## BaCdSbF (P4/nmm)
PET-MAD-S 1.6 (machine-learned potential) results
mean atomic volume: 25.9 A^3/atom
experimental value: volume 25.53 Å³/atom (200 K, diffraction)

## GaAlPSb (Pmm2), +6.75% shear deformation between [010] and [001]
PBE0@PBE results
remark: doubtful: the step to a band edge, which was taken from another method's bands, may not hold here
computed bandgap: 1.35 eV

## La2RuAlO6 (P4/mmm), at 3 GPa
PBE results
density of electronic states g(E) within roughly 0.2 eV on either side of the Fermi level: 0.326 states/eV per atom
near-E_F spin polarization: -12.47 %

## NbTi2Si2Ge (P2/m), +4.5% (001) biaxial strain
r²SCAN results
density of electronic states g(E) within roughly 0.2 eV on either side of the Fermi level: 0.473 states/eV per atom
strain energy: 40.94 meV atom⁻¹
⟨σ_∥⟩ (tension positive): 9.403 GPa